At the HSE06 level, cubic SiO2(100) surface in I-43m (top layer a half layer of O, then Si, from the bulk band edges) shows a CBM depth below vacuum of 4.08 eV. When SiO2 (phase not stated) is measured, the electron affinity is 0.9 eV.
At the HSE06 level, rhombohedral SrTiO3(10-11) surface in R-3c (top layer a half layer of SrO, then O, from the bulk band edges) shows a CBM depth below vacuum of 3.55 eV. As measured, SrTiO3 (perovskite, Pm-3m) has an electron affinity of 4.1 eV (single crystal).
At the HSE06 level, the (101) surface of BaSm2PtO5 in P4/mbm (ending in Sm over 2 O, from the bulk band edges) (remark: 4f levels left out) shows a CBM depth below vacuum of 0.98 eV.
At the r2SCAN+rVV10 level, orthorhombic Ag2InSbS4(100) surface in Pmn21 (top layer Ag, then S, from the bulk band edges) shows a CBM depth below vacuum of 5.34 eV.
According to HSE06, monoclinic Na3SbO4(010) surface in P2/c (top layer Na, then Na and 2 O, from the bulk band edges) has a CBM depth below vacuum of 1.63 eV.
At the r2SCAN level, hexagonal La3MnGaS7(10-10) surface in P63 (top layer a half layer of Mn, then S, from the bulk band edges) shows a CBM depth below vacuum of 2.76 eV.
According to HSE06, the (110) surface of Cu2ScO4 in C2/c (ending in half a plane of Cu over ScO, from the bulk band edges) has a CBM depth below vacuum of 5.99 eV.
At the HSE06 level, the (001) surface of BaSnS2 in P21/c (ending in S over Sn, from the bulk band edges) shows a CBM depth below vacuum of 2.23 eV.